Calculated properties

Compound, Symmetry, Case, Theory, Result, experiment
LiI, "Fm-3m, #225", -, r²SCAN+SOC, computed smallest direct gap 4.773 eV, optical gap 5.94 eV (lowest exciton peak)
NiNaSbO4, "Imma, #74", -, PBE+U, energy of formation -1.79 eV/atom, -
Al3AsSb2, P-4m2, -, DFT-PBE, mean electron mass 0.11 m_e, -
Ti5NbC3N3, Cm, -1.6% uniaxial strain along [100], DFT-PBEsol, volume 9.7 Å³/atom, -
D022 Al3Ta, "I4/mmm, #139", -, WC, density of states within about 0.2 eV of the Fermi level 0.165 states/eV per atom; mean Fermi velocity 3.448 10⁵ m/s, -
Nb2LiNaO6, "R3, #146", -0.8% uniaxial strain along [0001], DFT-PBEsol, mean electron mass 1.20 m_e, -
WSnS3Se, -, sheet, DFT-r2SCAN, computed band gap 0.00 eV, -
BiSbSe3, -, "freestanding sheet, +2.4% biaxial strain in its plane", PBE0@PBE, ionization energy 6.22 eV, -
Ge15Si, Pm, at 2 GPa, DFT-PBEsol, longest distance from Si to its first shell of neighbours 2.410 Å; change in volume -2.659 %, -
ReMoO6, P21/m, -, rVV10, energy of formation -1.87 eV/atom, -
CdI2-type CoBr2, -, spins alternating (10-10) planes, rev-vdW-DF2, density 5.190 g/cm³; mean distance to the nearest neighbour 2.542 Å, "CoBr2 (hexagonal, P-3m1): density 4.909 g/cm³ (298 K)"
Mo3W3Ta, "Cm, #8", -0.5% biaxial strain in the (001) plane, DFT-PBE, volume 16.1 Å³/atom, -
omega-phase Ti, -, at 2 GPa, PET-OMAD-S (machine-learned potential), volume 16.2 Å³/atom, Ti (P63/mmc) at ambient pressure: volume 17.64 Å³/atom (diffraction)
AlPt3Na, "P6/mmm, #191", "+2% uniaxial strain along [0001], other dimensions held", DFT-PBE, mean distance to the nearest neighbour 2.642 Å; shortest distance from Pt to its first shell of neighbours 2.516 Å; longest distance from Pt to its first shell of neighbours 2.516 Å, -
orthorhombic GeSe, -, -, rev-vdW-DF2, shear modulus (Hill average) 18.57 GPa; Young's modulus (Hill average) 45.99 GPa; Poisson's ratio (Hill average) 0.238, -
MoReTi2S8, "P3m1, #156", -, DFT-PBEsol, net moment 0.00 μB/atom, -
Ag2GeS3, "Cc, #9", -, DFT-PBEsol, mean distance from the Ag site to its 4 nearest neighbours 2.500 Å, -
NbS2, -, "sheet, +3% uniaxial strain in its plane, at right angles to a shortest lattice vector", DFT-PBE, mean distance to the nearest neighbour 2.483 Å; height between the outermost atoms 3.101 Å; shortest distance from S to its first shell of neighbours 2.483 Å; longest distance from S to its first shell of neighbours 2.507 Å; transverse strain in the plane -1.045 %, -
Sn6PAs3, "R-3m, #166", at 2 GPa, DFT-PBEsol, volume 28.2 Å³/atom, -
NaCl-type ZnTe, -, -, DFT-PBE, density of states within about 0.4 eV of the Fermi level 0.430 states/eV per atom; energy relative to the wurtzite structure 289.6 meV/atom, -
YScInN3, P3m1, -1% uniaxial strain along [0001], DFT-PBEsol, lowest optical phonon at the zone centre (negative if imaginary) 108.2 cm⁻¹; mean electronic relative permittivity 9.375; long-wavelength refractive index (mean over directions) 3.062; birefringence (extraordinary less ordinary index) -0.088, -
W2Fe4ZnSn, R-3m, spins alternating (10-10) planes, DFT-PBE, volume 13.4 Å³/atom, -
NbTaN2, "Imm2, #44", -, DFT-PBEsol, density of states within about 0.4 eV of the Fermi level 0.093 states/eV per atom; energy relative to the Pmm2 order 1.540 meV/atom, -
Ga4AlN5, I-4m2, +1.5% biaxial strain in the (100) plane, DFT-PBE, volume 11.8 Å³/atom, -